Calculated properties

Crystal	Space group	System	Theory	Remark	Result	measured
tantalum molybdenum boride (TaMo2B6)	R-3m, rhombohedral	-	PET-OMAD-S (machine-learned potential)	-	Debye temperature derived from elastic moduli 694.8 K	-
B2 MgLa	Pm-3m, cubic	-1% uniaxial strain along [001]	LDA	without LO-TO splitting	highest optical phonon frequency at Γ 209 cm⁻¹	-
intermetallic AgMo	Cmme, orthorhombic	-	PET-MAD-S 1.6 (machine-learned potential)	-	average volume per atom 16.6 Å^3/atom	-
AlB2-type zirconium boride	-	at 10 GPa	LDA	-	average volume per atom 9.6 Å^3/atom	ZrB2 (P6/mmm) at ambient pressure: volume = 10.18 Å³/atom (diffraction)
zinc-blende aluminum monophosphide	-	+1% biaxial strain in the (001) plane	GGA-PBEsol	-	polycrystalline longitudinal sound velocity 7.875 km s⁻¹; transverse sound velocity vt of the polycrystalline aggregate 4.435 km s⁻¹; Debye temperature derived from elastic moduli 535.7 K	unstrained AlP (F-43m): Debye temperature = 687 K (300 K)
elemental iron (Fe)	Fm-3m, cubic	-	PET-OMAD-S (machine-learned potential)	-	polycrystalline longitudinal sound velocity 7.743 km s⁻¹; transverse sound velocity vt of the polycrystalline aggregate 4.584 km s⁻¹; Debye temperature derived from elastic moduli 705.0 K	Fe (Im-3m): longitudinal speed of sound = 5950 m/s (293 K), transverse speed of sound = 3224 m/s (293 K); Fe (phase not stated): Debye temperature = 453 K (32 to 95 K, calorimetric, heat capacity Debye fit)
delta′-LiAl3	Pm-3m	-	GGA-PBEsol	-	average volume per atom 16.0 Å^3/atom	-
HfZrCO	P4/mmm, tetragonal	-	GGA-PBE	-	DOS within ~0.2 eV of EF 0.364 states/eV per atom; mean Fermi speed 7.450 10⁵ m/s	-
GaAl2PSb2	P3m1	-	PET-OMAD-S (machine-learned potential)	-	elastic stiffness coefficient c44 26.13 GPa; Poisson's ratio (Hill) 0.280; theoretical Vickers hardness (Hv, empirical model) 4.491 GPa; polycrystalline longitudinal sound velocity 4.772 km s⁻¹; transverse sound velocity vt of the polycrystalline aggregate 2.636 km s⁻¹; Debye temperature derived from elastic moduli 296.2 K	-
K4Cl3F	Pm-3m	-	HSE06@PBE	-	computed bandgap 6.80 eV	-
L12 Pt3Pb	Pm-3m, cubic	-	GGA-PBEsol	-	B0 208 GPa	-
TiP-type zirconium monoarsenide	-	+1% biaxial strain in the (0001) plane	r²SCAN	-	average volume per atom 20.7 Å^3/atom	unstrained ZrAs (P63/mmc): volume = 20.16 Å³/atom (diffraction)
Ca2PI	R-3m, rhombohedral	-2.4% biaxial strain in the (11-20) plane, other dimensions held	GGA-PBEsol	doubtful	average electron effective mass 0.40 mₑ	-
NaCl-type barium monosulfide	-	+2% biaxial strain in the (001) plane	HSE06@PBE	-	computed bandgap 3.02 eV	unstrained BaS (rock salt, Fm-3m): band gap = 3.8 eV
rock-salt magnesium monoxide	-	+1% biaxial strain in the (110) plane	GGA-PBEsol	-	strain energy 2.002 meV atom⁻¹; average in-plane stress (tensile positive) 3.698 GPa	-
hexagonal La2O2S	P-3m1	+0.8% biaxial strain in the (0001) plane	PBE+D3(BJ)	-	directionally averaged hole effective mass (harmonic mean) 1.792 mₑ; strain energy 1.406 meV atom⁻¹; average in-plane stress (tensile positive) 1.369 GPa	-
intermetallic LaAl6	Pm-3m, cubic	-	MS2	-	average volume per atom 31.3 Å^3/atom	-
Ni3Si	Pm-3m	+1.6% uniaxial strain along [111]	GGA-PBEsol	-	ρλ along the c-axis 25.83 10⁻¹⁶ Ω m²; strain energy 2.965 meV atom⁻¹; uniaxial stress (tension positive) 5.633 GPa	-
Heusler ScNi2Sn	Fm-3m	-	r²SCAN	-	DOS within ~0.2 eV of EF 0.582 states/eV per atom; mean Fermi speed 3.944 10⁵ m/s	-
zinc-blende boron monophosphide	-	+1.6% uniaxial strain along [001]	PET-MAD-S 1.6+D3(BJ) (machine-learned potential)	-	strain energy 2.840 meV atom⁻¹; uniaxial stress (tension positive) 4.899 GPa	-
strontium gallium tin hydride (SrGaSnH)	P3m1, trigonal	-	HSE06@PBE	-	computed bandgap 0.95 eV	-
lithium cadmium phosphide (LiCd2P2)	I4/mmm, tetragonal	-	MACE-MPA-0 (machine-learned potential)	-	lowest optical phonon frequency at Γ (imaginary shown as negative) -146.3 cm⁻¹	-
Si2GeSn	P-4m2, tetragonal	-0.5% biaxial strain in the (001) plane	r²SCAN	-	strain energy 0.546 meV atom⁻¹; average in-plane stress (tensile positive) -0.668 GPa	-
rock-salt YAs	Fm-3m	-4.5% biaxial strain in the (001) plane	GGA-PBEsol	-	strain energy 76.85 meV atom⁻¹; average in-plane stress (tensile positive) -12.97 GPa	-